Computed values

| formula | symmetry | case | functional | volume per atom [Å3/atom] | experiment |
|---|---|---|---|---|---|
| Ga2InP3 | R3, rhombohedral | at 4.5 GPa | PBEsol | 21.0 | - |
| HgSe2Zn | R3m, rhombohedral | +0.8% equibiaxial strain in (11-20) | PBE | 27.2 | - |
| HgSSeZn | R3m, rhombohedral | - | PBE | 25.2 | - |
| CHf2MoN2 | P3m1, trigonal | - | PBE | 11.5 | - |
| C2NbTi | R-3m, rhombohedral | - | PBE | 10.7 | - |
| perovskite-type RbNbO3 | Amm2 | - | optB88-vdW | 13.9 | volume = 13.63 Å³/atom (300 K, diffraction) |
| HfN4Nb3 | P-6m2, hexagonal | - | MACE-MPA-0 (machine-learned potential) | 11.0 | - |
| FeGeSi | Cmmm, orthorhombic | -1% equibiaxial strain in (001) | PET-OMat-S (machine-learned potential) | 13.3 | - |
| Ga5AlN2P4 | Cm | -3% uniaxial strain along [010] | MACE-MPA-0 (machine-learned potential) | 17.3 | - |
| PdSi2Ti | P21/m, monoclinic | at 9 GPa | PBEsol | 13.9 | - |
| cubic BaZrO3 | Pm-3m | - | PET-OMat-S (machine-learned potential) | 15.2 | volume = 14.73 Å³/atom (diffraction) |
| NbO6ScSn2 | P4/mmm, tetragonal | - | r²SCAN | 13.3 | - |